Computed values

DFT-LDA gives CsCuZrS3 in Cmcm, No. 63 a lattice constant a of 3.693 Å, a lattice constant b of 14.975 Å and a lattice constant c of 9.630 Å. When it is measured, a = 3.781 Å (single crystal, 293 K, single-crystal X-ray diffraction, on the paper's own axes). r²SCAN+rVV10 gives ZrIr in Pm-3m a lattice constant a of 3.283 Å. As measured, it has a = 3.318 Å (B2). PBE0 predicts that thenardite (Na2SO4) in Fddd has a lattice constant a of 5.886 Å, a lattice constant b of 9.858 Å and a lattice constant c of 12.318 Å. When it is measured, a = 5.868, b = 9.829, c = 12.302 Å (diffraction, on the paper's own axes). r2SCAN meta-GGA gives Ba2SmInSe5 in Cmc21, No. 36 a lattice constant a of 4.323 Å, a lattice constant b of 19.123 Å and a lattice constant c of 13.450 Å. When it is measured, a = 4.287, b = 18.805, c = 13.25 Å (153 K, diffraction, on the paper's own axes). r²SCAN0 gives Be4Si2O7(OH)2 in Cmc21, No. 36 a lattice constant a of 8.665 Å, a lattice constant b of 15.167 Å and a lattice constant c of 4.541 Å. Experiment gives it a = 8.713, b = 15.268, c = 4.568 Å (diffraction, on the paper's own axes). r²SCAN+D3 gives HoN in Fm-3m, No. 225 a lattice constant a of 4.835 Å. In the lab, it shows a = 4.875 Å (NaCl type). rVV10 gives CsBa2SnS4Cl in P21/c, No. 14 a lattice constant a of 10.049 Å, a lattice constant b of 8.910 Å, a lattice constant c of 12.586 Å and a cell angle β of 90.71 degrees. PBE+D3 predicts that La5Ge3 in P63/mcm, No. 193 has a lattice constant a of 8.949 Å and a lattice constant c of 6.773 Å. As measured, La5Ge3 (P63/mcm) has a = 8.96, c = 6.8 Å (hexagonal). BEEF-vdW gives UAs2 in P4/nmm, No. 129 a lattice constant a of 4.014 Å and a lattice constant c of 8.232 Å. Measurements on it find a = 3.954, c = 8.116 Å (Cu2Sb type (C38), X-ray powder diffraction). rev-vdW-DF2 predicts that C15 PrPt2 has a lattice constant a of 7.785 Å. Experimentally, it has a = 7.709 Å. AM05 gives ZnSc2S4 in Fd-3m, No. 227 a lattice constant a of 10.417 Å. Experiment gives ZnSc2S4 (Fd-3m) a = 10.481 Å (cubic spinel, powder X-ray diffraction). optB88-vdW predicts that defect chalcopyrite HgIn2Te4 has a lattice constant a of 6.342 Å and a lattice constant c of 12.609 Å. When it is measured, a = 6.186, c = 12.37 Å (defect chalcopyrite (uncertain), 298 K). revTPSS predicts that Zn3As2 in P42/nmc has a lattice constant a of 8.272 Å and a lattice constant c of 11.639 Å. Experiment gives it a = 8.34, c = 11.78 Å (D5_9 type). vdW-DF2 gives CsMnBr3 in P63/mmc, No. 194 a lattice constant a of 7.808 Å and a lattice constant c of 6.624 Å. In the lab, CsMnBr3 (P63/mmc) shows a = 7.618 Å (CsNiCl3 type). r²SCAN0 gives cubic SrCl2 a lattice constant a of 6.979 Å. In experiments on SrCl2 (Fm-3m), a = 6.98 Å (C1 (fluorite or antifluorite type)). SCAN predicts that Mg2GeSe4 in Pnma has a lattice constant a of 13.469 Å, a lattice constant b of 7.828 Å and a lattice constant c of 6.327 Å.